Computed values

| Compound | Symmetry | System | Functional | Remark | Net moment [μB per atom] | expt. |
|---|---|---|---|---|---|---|
| hexagonal MnCoGe | P63/mmc, #194 | +2% biaxial strain in the (0001) plane | r2SCAN meta-GGA | - | 1.5 | unstrained MnCoGe (Ni2In type, P63/mmc): saturation moment per atom 0.9 μB |
| orthorhombic CoFe | Cmmm, #65 | +4.5% uniaxial strain along [100] | DFT (PBE) | - | 2.2 | unstrained CoFe (CsCl type (B2), Pm-3m): saturation moment per atom 2.35 μB (atomically ordered) |
| monoclinic Co5MnO12 | C2/m, #12 | - | PBE+D3(BJ) | - | 0.4 | - |
| hexagonal GdCo6Si6 | P6/mmm, #191 | - | PBE+U | - | 0.6 | - |
| rhombohedral LiDyPCl | R3m, #160 | - | WC | - | 1.2 | - |
| rhombohedral Li2NiMn3O8 | R-3m, #166 | +1% biaxial strain in the (0001) plane, other dimensions held | DFT (PBE) | not the ground state | 0.8 | unstrained LiNi0.5Mn1.5O4 (cation-ordered cubic spinel, P4332): saturation moment per atom 0.4571 μB (powder, 2 K, VSM magnetization isotherm) |
| monoclinic KLiMn3S6 | C2, #5 | at 12 GPa | AM05 | - | 0.1 | - |
| tetragonal V5Si2C | I4/mcm, #140 | - | DFT (PBE) | - | 0.0 | - |